Calculated properties

When In1 Pt2 Sr1 Zn1 in I-4m2 is calculated with HSE12s, the density of states within about 0.4 eV of the Fermi level is 0.360 states/eV per atom.
When As2 La2 O2 Ti1 Zn1 in P-4m2 is calculated with r2SCAN, the lattice constant a is 4.083 Å, the lattice constant c is 9.239 Å, the density is 6.175 g/cm³, the mean distance to the nearest neighbour is 2.469 Å and the mean distance from As to its 4 nearest neighbours is 2.561 Å.
We ran r2SCAN on a (100)-oriented surface of Ba1 Ga6 Mg2 in Immm (thickness t = 8.6 Å) and found that its surface energy is 0.8 J/m2.
When v_In^{×} (site 2 of 4) in As1 In4 N3 in P3m1 (simulation box of 32 atoms) is calculated with r2SCAN, the mean outward shift of the defect site's first shell of neighbours is 0.229 Å and the largest shift of a host atom is 0.607 Å.
When Pt1 Rh4 in I4/m is calculated with HSE06, the volume is 14 Å³/atom.
When Nb_Hf in strontium hafnate in R-3c (site fraction 1/6) is calculated with PBEsol, the net spin moment of the cell is 0.920 μB and the largest spin moment on one atom is 0.398 μB.
When Pd_Rh in Br1 Rh1 Te1 in P3m1 (site fraction 1/9) is calculated with rVV10 (remark: doubtful), the net spin moment of the cell is 0.407 μB and the largest spin moment on one atom is 0.116 μB.
We ran r2SCAN on a neutral In vacancy in Ba2LuInSe5 in P21 (36-atom cell, from the pure elements) and found that its defect formation energy is 3.7 eV.
We ran AM05 on a (11-20)-oriented surface of Bi1 Pt2 Sn1 in P-6m2 (thickness t = 10.6 Å) and found that its work function is 4.2 eV.
When a (100)-oriented surface of Bi1 Mn1 Se3 in P2_1/m (thickness t = 12.0 Å) is calculated with PBEsol+DMFT, the largest lasting moment of a d shell in the paramagnet is 3.839 μB and the largest instantaneous moment of a d shell is 3.966 μB.
When Ag_Nb in rhombohedral perovskite potassium niobate (site fraction 1/7) is calculated with MACE-MPA-0 (machine-learned potential), the substitution energy is 11.9 eV.
When Na_In (site 2 of 3) in In2 Pt3 in P6_3/mmc (site fraction 1/16) is calculated with SG4 (remark: doubtful: it includes the strain energy of another functional's geometry), the substitution energy is 1.9 eV.
When Cr1 O4 Pd1 in I4_1md is calculated with HSE06, the largest spin moment on one atom is 1.862 μB.
When AlAsO4 in Cmmm is calculated with MACE-MPA-0 (machine-learned potential), the volume is 9 Å³/atom. Experiment gives AlAsO4 (P3121) a volume of 13.61 Å³/atom (173 K, diffraction).
We ran r2SCAN on Te_P in Mg1 Ni1 P1 in P6_3/mmc (site fraction 1/8) and found that its lattice constant a is 3.788 Å, its lattice constant c is 7.474 Å, its mean distance from the doped site to its 3 nearest neighbours is 2.422 Å and its change in volume per atom is 4.287 %.
We ran HSEsol on a (11-20)-oriented surface of Co1 Ni3 in P-6m2 (thickness t = 7.4 Å) (remark: doubtful: it includes the strain energy of another functional's geometry) and found that its surface energy is 1.9 J/m2.
When FrCsMn2Br6 in P-6m2 is calculated with MS1 (remark: not the ground state), the largest spin moment on one atom is 4.497 μB.
We ran HISS on Li_W in tungsten (site fraction 1/32) and found that its density of states within about 0.4 eV of the Fermi level is 0.277 states/eV per atom.
We ran TM on Se substituting for S in Mg4STe3 in Pmn21 (1 in 4) (remark: doubtful: it includes the strain energy of another functional's geometry) and found that its substitution energy is 0.4 eV.
We ran r2SCAN on a (110)-oriented surface of Au1 Zr3 in P4/mmm (thickness t = 6.8 Å) and found that its calculated band gap is 0.0 eV. In the lab, bulk Au1 Zr3 (Pm-3n) shows a band gap of 0 eV (a metal, no gap).
We ran PBEsol on a (0001)-oriented surface of iridium in P6_3/mmc (thickness t = 15.5 Å) and found that its density of states within about 0.2 eV of the Fermi level is 1.231 states/eV per atom.
When v_W^{×} (site 3 of 3) in ordered W0.75Mo0.25 in C2/m (simulation box of 32 atoms) is calculated with HSE06, the density of states within about 0.4 eV of the Fermi level is 0.387 states/eV per atom.
When a neutral I vacancy (site 1 of 2) in NaIn2BiI6 in R3 (30-atom cell) is calculated with SCAN+rVV10, the net spin moment of the cell is 1 μB and the largest spin moment on one atom is 0.384 μB.
We ran optPBE-vdW on a (110)-oriented surface of Al5 Co4 Mn1 in P4/mmm (thickness t = 4.0 Å) and found that its net moment is 0.4 μB/atom.
When Au4 Ge1 Zn1 in Fddd is calculated with PET-OMat-S (machine-learned potential) (remark: doubtful: it relaxed to a cell whose proportions differ from the given one's by over 8%), the volume is 19 Å³/atom.
When a (010)-oriented surface of Ca1 Cu1 In2 in Cmcm (thickness t = 16.0 Å) is calculated with HSE06 (remark: doubtful: it includes the strain energy of another functional's geometry), the surface energy is 0.6 J/m2.
We ran r2SCAN on In substituting for Zn (site 4 of 4) in Hg2Zn4STe5 in P1 (1 in 12) and found that its substitution energy is 0.9 eV.
We ran r2SCAN on a (11-20)-oriented surface of Sn2 Sr1 Te3 in P-3m1 (thickness t = 11.3 Å) and found that its calculated smallest direct gap is 0.617 eV.
We ran r2SCAN on Ir_Al (11-fold site) in Al3 Pt2 in P-3m1 (site fraction 1/27) and found that its lattice constant a is 4.202 Å, its lattice constant c is 5.222 Å, its mean distance from the doped site to its 11 nearest neighbours is 2.794 Å and its change in volume per atom is 0.194 %.
We ran r²SCAN+rVV10 on 1T-palladium diselenide and found that its lattice constant a is 3.750 Å and its lattice constant c is 4.901 Å.
When Cd_Ca in Au1 Ca2 Pd1 in P4/mmm (site fraction 1/16) is calculated with r2SCAN, the density of states within about 0.4 eV of the Fermi level is 0.407 states/eV per atom.
We ran PBEsol on a (101)-oriented surface of Au2 Nb1 Zn3 in P4/mmm (thickness t = 5.5 Å) and found that its surface energy is 1.4 J/m2.